First-principles data

| crystal | symmetry | system | lab value | functional | remark | result |
|---|---|---|---|---|---|---|
| intermetallic TiNbW2Al12 | #47 | - | - | HSE03 | - | calculated band gap 0.00 eV |
| Ru$_5$Ni$_2$Si$_4$ | P3m1 | - | - | DFT (r2SCAN) | - | density 8.510 g/cm³; mean distance to the nearest neighbour 2.428 Å; lattice constant a 3.999 Å; lattice constant c 10.36 Å; mean distance from the Si site to its first shell of neighbours 2.584 Å |
| Sc$_2$W$_2$BC$_2$ | P1 | - | - | hybrid DFT (HSE06) | - | calculated band gap 0.00 eV |
| Cu$_2$Pb$_3$Se$_3$Te$_2$ | R$\bar{3}$m | - | - | DFT (r2SCAN) | - | volume 25.6 Å³ per atom |
| B$_8$P$_6$SbAs | Amm2 | -1.2% uniaxial strain parallel to [001] | - | hybrid DFT (HSE06) | - | lattice constant a 6.574 Å; lattice constant b 6.574 Å; lattice constant c 9.152 Å; density 3.938 g/cm³; mean distance to the nearest neighbour 1.968 Å; shortest distance from Sb to its first shell of neighbours 2.176 Å |
| Ag$_2$FeCuP$_2$O$_8$ | P$\bar{4}$ | +1.5% uniaxial strain parallel to [001] | - | DFT (r2SCAN) | - | mean transverse strain -0.343 % |
| USi2 | I41/amd | - | volume = 18.14 Å³/atom (diffraction) | TM | - | volume 17.1 Å³ per atom |
| NiVO$_4$ | C2/m | - | - | DFT-LDA | - | density of states within about 0.4 eV of the Fermi level 0.391 states/eV per atom; spin polarisation near the Fermi level 21.64 %; largest spin moment on one atom 0.408 μB |
| MgCd4S2Se3 | R3m | - | - | DFT-LDA | doubtful: it includes the strain energy of another functional's geometry | formation energy -0.73 eV per atom |
| TiHf$_2$NbO$_8$ | C222 | - | - | SOGGA11 | - | density of states within about 0.4 eV of the Fermi level 0.512 states/eV per atom; spin polarisation near the Fermi level 32.99 %; largest spin moment on one atom 0.425 μB |
| InB$_3$N$_2$P$_2$ | Pmm2 | - | - | rev-vdW-DF2 | - | reflectance at 589 nm 35.09 %; refractive index at 589 nm 3.092; extinction coefficient at 589 nm 1.520; refractive index at 193 nm 2.929; extinction coefficient at 193 nm 0.853 |
| HfNbIr$_6$ | Fm$\bar{3}$m | - | - | WC | - | density of states within about 0.2 eV of the Fermi level 0.539 states/eV per atom |
| Cd$_4$HgSe$_2$Te$_3$ | R3m | +1.2% uniaxial strain parallel to [11$\bar{2}$0] | - | DFT (PBEsol) | - | volume 32.0 Å³ per atom |
| TaVP2O10 | P4mm | at 4 GPa | - | DFT (r2SCAN) | - | volume 11.2 Å³ per atom |
| CrGaB$_2$O$_6$ | R$\bar{3}$ | [0001] axis strained by +2.25%, remaining dimensions unchanged | - | AK13 | doubtful | mean electron effective mass 4.41 electron masses |
| Co$_{13}$Sn$_3$ | Pm$\bar{3}$m | - | - | PET-OMat-S (machine-learned potential) | without LO-TO splitting | highest zone-center phonon frequency 253 cm⁻¹ |